{"formula": "Ge4SiC3", "sg": "P3m1, trigonal", "xc": "r2SCAN", "DOS within ~0.2 eV of EF [states/eV per atom]": 0.206}
{"formula": "Ga5AlN6", "sg": "R3", "xc": "PBEsol", "static relative permittivity": 10.1}
{"formula": "AlTiBi2O6", "sg": "P4/mmm, tetragonal", "case": "at 3 gigapascals", "xc": "PBEsol", "atomic volume [Å³/atom]": 11.3}
{"formula": "CuAl3", "sg": "Pm-3m", "xc": "EAM (force field)", "B0 [GPa]": 104}
{"formula": "orthorhombic SnS", "sg": "Pnma, orthorhombic", "case": "(100)-plane biaxial strain: +2.4%", "xc": "rVV10", "strain-induced change in total energy [meV/atom]": 6.634, "average in-plane stress (tensile positive) [GPa]": 1.611}
{"formula": "moissanite-6H (SiC)", "case": "(11-20)-plane biaxial strain: -2.4%", "xc": "PBEsol", "atomic volume [Å³/atom]": 9.9, "experiment": "unstrained SiC (6-layer polytype, P63mc): volume 10.36 Å³/atom (diffraction)"}
{"formula": "SnHf2GeO8", "sg": "Cmmm, orthorhombic", "xc": "PBEsol", "softest optical mode frequency at q = 0 (negative if unstable) [cm⁻¹]": 81.85, "relative permittivity εr (electronic contribution, averaged over directions)": 4.609, "directionally averaged long-wavelength refractive index": 2.147}
{"formula": "CdS", "sg": "P3121, trigonal", "xc": "LDA", "remark": "doubtful", "atomic volume [Å³/atom]": 19.2, "experiment": "CdS (F-43m): volume 24.81 Å³/atom (diffraction)"}